* tetragonal Lu4ScIn5 in P4/mmm, No. 123: LDA (VWN) electronic density of states near the Fermi level (within about 0.2 eV) 0.832 states/eV per atom
* Y8Te3 in C2/m, +1% biaxial strain in the (100) plane: r2SCAN unit cell dimension a 31.33 angstrom, cell length b 4.137 angstrom, lattice constant c 24.71 angstrom, ρ 5.423 g cm⁻³, mean nearest-neighbour (NN) spacing 3.170 angstrom, shortest Y nearest-neighbour distance 3.114 angstrom [measured: Y8Te3 (C2/m): a = 31.153, b = 4.07, c = 24.375 Å (296 K, Guinier X-ray powder diffraction, on the paper's own axes)]
* rock-salt titanium monocarbide in Fm-3m, No. 225, [110] axis strained uniaxially by +1%: LDA electronic density of states near the Fermi level (within about 0.2 eV) 0.155 states/eV per atom, average electron speed at the Fermi level 5.398 10⁵ m/s
* RbCuMnTe2 in I-4m2, +2.4% uniaxial strain along [001]: HSE06 largest on-site spin moment 4.450 Bohr magnetons, strain energy per atom 1.381 meV/atom, longitudinal stress in uniaxial tension (+) or compression (−) 0.681 GPa
* rhombohedral Mo3Co3Cu in R3m, No. 160, at a pressure of 16 GPa: r2SCAN computed bandgap 0.0 eV
* rhombohedral HgIn4P4Te in R3m, No. 160: SCAN (remark: doubtful: it includes the strain energy of another functional's geometry) formation enthalpy -0.3 eV/atom
* wurtzite CdSe in P63mc, +6.75% shear strain between [11-20] and [0001]: GAM electron effective mass m* 0.06 m0 [measured: unstrained CdSe (P63mc): electron mass = 0.13 m_e (at Γ)]
* trigonal Ba2PbTe3 in P-3m1, No. 164: HSE06 computed bandgap 2.3 eV
* monoclinic Zr2Al2C3 in C2/m, No. 12: r2SCAN (remark: doubtful) unit cell dimension a 10.99 angstrom
* orthorhombic ordered CdPbSe0.5Te1.5 in Fmm2, No. 42, cell parameters taken from Cd2Hg2SeTe3: r2SCAN (remark: doubtful: the gap is so narrow that the bands may be crossed or inverted) computed bandgap 0.1 eV
* monoclinic CMn2 in C2/m, No. 12, AFM ↑↑↓↓: HSE06 electronic density of states near the Fermi level (within about 0.4 eV) 0.253 states/eV per atom, largest on-site spin moment 2.623 Bohr magnetons
* BaCaSn2O6 in P4/mmm: r2SCAN formation enthalpy -2.4 eV/atom